DFT results

compound  space group  case  functional  remark  result  experiment
tantalum zinc germanide Ta2ZnGe  No. 47  -  SCAN  doubtful: it includes the strain energy of another functional's geometry  formation energy -0.02 eV per atom  -
4H-Ge  P63/mmc  -  GGA-PBEsol  without LO-TO splitting  top zone-centre optical mode 280 cm⁻¹  Ge (diamond, Fd-3m): highest zone-centre phonon = 300.7 cm⁻¹ (single crystal, 298 K, Raman scattering)
Ge2 Nb1 Si2 Ti3  No. 47  at 8 GPa  r2SCAN+rVV10  -  calculated band-gap energy 0.00 eV  -
WReTe4  P-6m2  -  LDA  -  net magnetization 0.00 μB/atom  -
Mn-Pt-Bi compound MnPtBi  No. 131  -  MACE-MPA-0 (machine-learned potential)  -  min. optical phonon freq. at Γ (imag. as negative) 52.75 cm⁻¹  -
Co2SiWO7  Cm  -  mBJ  -  maximum local spin moment 2.791 μB  -
cubic BaSnO3  No. 221  -  GLLB-SC  -  electron effective mass m* 0.23 m_0  BaSnO3 (Pm-3m): electron mass = 0.4 m_e (film, 298 K, from thermopower versus carrier density, La-doped, thermopower modulation)
tungsten sulfide WS2  -  ultrathin sheet, uniaxially strained by -0.5% along a shortest lattice vector  GGA-PBE  -  electron affinity χ 3.83 eV  -
Ta2Nb2AsP3  Cm  -1.2% biaxial strain in the (010) plane  optB88-vdW  doubtful  density of states within about 0.2 eV of the Fermi energy 0.123 states/eV per atom  -
barium titanium tin oxide Ba2TiSnO6  No. 99  +1% (001) biaxial strain, out-of-plane dimension fixed  GGA-PBE  -  calculated lowest direct bandgap 2.653 eV  -
lanthanum bismuth aluminum oxide LaBiAl2O6  No. 123  -  SevenNet-l3i5+D3(BJ) (machine-learned potential)  -  mean atomic volume 10.8 Å³/atom  -
ordered Si0.5Sn0.5  No. 51  +1.5% (001) biaxial strain, out-of-plane dimension fixed  RPBE  doubtful  density of states within about 0.2 eV of the Fermi energy 0.059 states/eV per atom  -
chalcopyrite MgSiN2  I-42d  +0.75% biaxial strain in the (001) plane  MACE-MPA-0 (machine-learned potential)  -  strain-induced change in total energy 0.548 meV per atom; mean in-plane stress σ_∥ (positive = tensile) 1.071 GPa  -
As1 Ga2 N1  No. 8  biaxial ε_∥ = +1%, (001) plane  vdW-DF-cx  -  density of states within about 0.4 eV of the Fermi energy 0.080 states/eV per atom; strain-induced change in total energy 1.546 meV per atom; mean in-plane stress σ_∥ (positive = tensile) 1.515 GPa  -
ordered Sn0.25Ge0.75Se  No. 6  -  GGA-PBEsol  -  ρ 5.862 g/cm^3; avg. NN distance r_NN 2.689 Å; a-axis lattice constant 4.041 Å; lattice parameter b 7.987 Å; unit-cell edge length c 5.728 Å; β (conventional cell) 91.34 deg  -
GeSSe  C2/m  -  LDA  -  density of states within about 0.2 eV of the Fermi energy 0.145 states/eV per atom  -
copper oxide Cu2O  No. 224  +3% [111] uniaxial strain  rigid-ion Morse (force field)  -  strain-induced change in total energy 1.884 meV per atom; uniaxial stress (tension positive) 1.534 GPa  -
potassium telluride K2Te  No. 225  +3.6% shear, axes [001] and [110]  GGA-PBE  -  avg. NN distance r_NN 3.530 Å; minimum first-shell coordination distance d_min of K 3.530 Å; longest K bond length in the first coordination shell 3.607 Å  -
HfZrO4  Cmmm  -  LDA  -  ΔE (vs. I-4m2 phase) 11.01 meV per atom  -
D022 TiAl3  No. 139  -  EAM (force field)  doubtful: it relaxed to a cell whose proportions differ from the given one's by over 8%  VRH shear modulus G 20.40 GPa; E_Hill 53.70 GPa; single-crystal elastic constant C11 71.79 GPa; single-crystal elastic constant C12 44.23 GPa; single-crystal elastic constant C13 37.27 GPa; single-crystal elastic constant C33 60.51 GPa  shear modulus = 93 GPa (tI8, polycrystal, average of single-crystal constants), Young's modulus = 215.7 GPa (tI8, polycrystal, average of single-crystal constants), C11 = 217.7 GPa (tetragonal, single crystal), C12 = 57.7 GPa (tetragonal, single crystal), C13 = 45.5 GPa (tetragonal, single crystal), C33 = 217.5 GPa (tetragonal, single crystal)
O4 Si1 Ti1  No. 216  -  MACE-MPA-0+D3(BJ) (machine-learned potential)  -  min. optical phonon freq. at Γ (imag. as negative) -76.35 cm⁻¹  -
titanium tungsten arsenide TiWAs2  No. 44  -  PET-OMat-S (machine-learned potential)  -  K_0 155 GPa  -
Sn2AlTaO6  P4/mmm  -  GGA-PBE  -  formation energy -2.09 eV per atom  -
CuMn2BiTe4  Cm  -  LDA  -  maximum local spin moment 4.588 μB  -
h-ScN  P63/mmc  -  LDA  -  K_0 182 GPa  ScN (Fm-3m): bulk modulus = 221 GPa (powder, synchrotron XRD in a diamond anvil cell to 53.9 GPa)
gallium chloride Ga4Cl7  No. 166  at 6 GPa  r²SCAN  -  volume change -19.28 %  -
wurtzite SiGe  P63mc  -  r²SCAN  -  calculated lowest direct bandgap 0.785 eV  -
aluminum chloride AlCl3  No. 167  -  HSE06  -  calculated lowest direct bandgap 4.362 eV  -
molybdenum vanadium sulfide MoVS4  No. 164  -  LDA  -  net magnetization 0.07 μB/atom  -
ScGaO3  P63/mmc  +2% uniaxial strain along [0001], other dimensions held  r²SCAN  -  calculated lowest direct bandgap 3.454 eV  -
sphalerite-type CdTe  -  -1.2% [111] uniaxial strain  PET-OMAD-S (machine-learned potential)  -  strain-induced change in total energy 0.781 meV per atom; uniaxial stress (tension positive) -0.599 GPa  -
ordered Sn0.5Si0.25Ge0.25O2  No. 65  at 4 GPa  GGA-PBEsol  -  electron effective mass m* 0.24 m_0  -